Calculations on a neutral Al-on-Sc antisite (site 3 of 3) in Sc5Al3N8 [P-6m2] (48-atom cell) with PBEsol yield a calculated max. energy gap near EF of 1.297 eV and a calculated E_gap (HOMO-LUMO) of 1.297 eV.
With PBEsol, we obtain for a (11-20) slab of MgSiN2 (magnesium silicon nitride) [No. 156] (thickness t = 6.2 Å) an average nearest-neighbor distance of 1.763 Å, a distance between the top and bottom atomic planes of the slab of 5.177 Å and a shortest nearest-neighbor distance of 1.630 Å.
With AM05, we obtain for a (100) slab of HfO2 (hafnium dioxide) [No. 29] (thickness t = 7.8 Å) an ionization potential of 6.97 eV.
With SCAN, we obtain for AlGaAs2 [P4/mmm] a N(E) within ~0.2 eV of EF of 0.504 states/eV per atom.
With HSE06@PBE, we obtain for P substituting for Se in SiSe2 [C2/c] (1 in 24) a calculated max. energy gap near EF of 1.228 eV, a calculated E_gap (HOMO-LUMO) of 1.222 eV, a total spin magnetic moment of the cell of 1 μ_B and a largest on-site spin moment of 0.247 μ_B. Experimentally, undoped SiSe2 (phase not stated) has a band gap of 2.4 eV.
Calculations on a free-standing 2D crystal of HfSSe [No. 156] (5-layer-thick film) with PBE+D3(BJ) yield an energy of cleavage of 0.45 J/m2.
Calculations on defect stannite HgIn2Te4 with WC yield a mean atomic volume of 34.4 Å³ per atom. Measurements on HgIn2Te4 (I-4) find a volume of 33.81 Å³/atom (diffraction).
Calculations on a neutral Ni vacancy in perovskite KNiF3 [Pm-3m] (40-atom cell, from the pure elements) with PBE yield an energy of formation of 2.54 eV.
Calculations on SnPtS2Se2 [No. 10] with PBE0@PBE yield a calculated energy band gap of 1.32 eV.
Calculations on ordered Hf0.5Zr0.5O2 [No. 7] with PBEsol yield a density ρ of 8.057 g/cm^3, an average nearest-neighbor distance of 2.074 Å, an a-axis length of 5.105 Å, a lattice constant b of 5.186 Å, a lattice parameter c of 5.270 Å and a lattice parameter β (conventional cell) of 99.59 degrees.
Calculations on scheelite-type hafnium germanate (001) (thickness t = 5.2 Å) with PBEsol yield an electron affinity (EA) of 4.15 eV.
Calculations on MnPO4 (manganese(III) orthophosphate) [No. 63] with LDA (remark: doubtful: it includes the strain energy of another functional's geometry) yield an enthalpy of formation of -2.23 eV/atom.
Calculations on TiSi2-type titanium digermanide (010) (thickness t = 10.8 Å) with PBE yield a surface energy of 1.29 J/m2.
Calculations on a neutral vacant Ti site (VTi) in FeB-type titanium monosilicide (supercell of 32 atoms) with LDA yield a N(E) within ~0.4 eV of EF of 0.503 states/eV per atom.
With PBE+D3(BJ), we obtain for a free-standing 2D crystal of PtSSe [No. 164] (2-layer-thick film) an average nearest-neighbor distance of 2.441 Å, a geometric thickness (center to center of the outermost atoms) of 7.309 Å and a mean layer spacing of 4.709 Å.
With HSE06@PBE, we obtain for ordered Ge1.5SnSi0.5N4 [No. 5] a calculated energy band gap of 2.37 eV.